Calculated properties

| Formula | Symmetry | Case | Method | Remark | Result | experiment |
|---|---|---|---|---|---|---|
| CuIn4 intermetallic | Ccce | (110) surface plane, 10.9 Å thick | LDA | doubtful: it includes the strain energy of another functional's geometry | surface energy 0.71 J/m² | - |
| matlockite-type ClFSr | P4/nmm | sulfur-for-chlorine substitution, 1-in-8 replacement | PBEsol+D3(BJ) | - | net spin moment of the cell 1 μB; largest spin moment on one atom 0.705 μB | - |
| wurtzite SeZn (11-20) surface | - | 6.1 Å thick | HSE06@PBE | - | electron affinity 3.46 eV | SeZn (F-43m): electron affinity 4.09 eV (approximate value) |
| CO4Si (110) surface | C2221 | 9.0 Å thick | HSE06 | - | ionization energy 10.41 eV | - |
| Fe3Co2 intermetallic | R-3m | - | PBE | - | formation energy -0.02 eV per atom | - |
| rutile TiO2 | P42/mnm | (001) surface, 5.9 Å film | r2SCAN | - | ionization energy 7.15 eV | ionisation energy 7.57 eV (single crystal, (001) face, UPS work function plus XPS valence-band edge) |
| Ti5Ge3 (titanium germanide) | P63/mcm | tantalum-for-titanium substitution (8-fold site), 1-in-20 replacement | PBEsol | - | lattice constant a 7.508 Å; lattice constant c 5.163 Å; mean distance from the doped site to its 8 nearest neighbours 2.662 Å; change in volume per atom 0.532 % | - |
| Bi2GeSb2SnTe8 | Cm | - | HSE06@PBE | doubtful: the step to a band edge, which was taken from another method's bands, may not hold here | theoretical band gap 0.25 eV | - |
| VTi3Si4 | Pmmm | - | PBE | - | density of states within about 0.4 eV of the Fermi level 0.634 states/eV per atom | - |
| BaGeScSi | - | (010) thin film, thickness: approx. 8 Å, indexing: ordered cell, substitution: Pb for outermost Ge | revPBE | - | density of states within about 0.2 eV of the Fermi level 0.744 states/eV per atom | - |
| S3Sn2Te | Imm2 | - | PBE | - | formation energy -0.27 eV per atom | - |
| InGa2AlO6 | Cm | - | PBE | doubtful: it includes the strain energy of another functional's geometry | formation energy -2.11 eV per atom | - |
| InGaN2 (indium gallium nitride) | P3m1 | (11-20) surface plane, 6.7 Å thick | PBEsol | - | ionization energy 5.54 eV | - |
| NiAs-type PtSn | P63/mmc | - | LDA | - | density of states within about 0.2 eV of the Fermi level 0.371 states/eV per atom; mean Fermi velocity 9.556 10⁵ m/s | - |
| MgV2O6 (magnesium vanadium oxide) | C2/m | (010) surface plane, 3.5 Å thick | PBE | - | mean distance to the nearest neighbour 1.732 Å; distance between the film's outermost nuclei 2.371 Å; shortest distance between two atoms 1.667 Å | - |
| FeCl2 (iron chloride) | R-3m | isolated sheet, 2 ML | rev-vdW-DF2 | - | cleavage energy 0.24 J/m² | - |
| BrClTi (100) surface | P4/nmm | 11.5 Å thick | PBEsol | - | magnetic moment 0.67 μB per atom | - |
| C5GeSi6 | Pmm2 | indium-for-silicon substitution (site 3 of 4), 1-in-24 replacement | r2SCAN | - | density of states within about 0.4 eV of the Fermi level 0.050 states/eV per atom | - |
| monoclinic HNaO (010) surface | - | 8.4 Å thick | r2SCAN | doubtful: it includes the strain energy of another functional's geometry | surface energy 0.51 J/m² | - |
| MgZnO2 (magnesium zinc oxide) | P3m1 | nitrogen-for-oxygen substitution (next to 3 Mg and 1 Zn), 1-in-18 replacement | SevenNet-l3i5 (machine-learned potential) | - | substitution energy 5.25 eV | - |
| Zn2TeS | P-4m2 | - | PBE | doubtful | mean electronic relative permittivity 7.764 | - |
| Al2AsIn10PSb10 | P1 | - | MACE-MPA-0 (machine-learned potential) | - | formation energy -0.13 eV per atom | - |
| O4PSb | P21/m | isolated sheet, 1-layer-thick film | PBE+D4 | - | ionization energy 6.62 eV | - |
| Li2SbNbO6 | R-3 | - | MACE-MPA-0+D3(BJ) (machine-learned potential) | - | formation energy -2.29 eV per atom | - |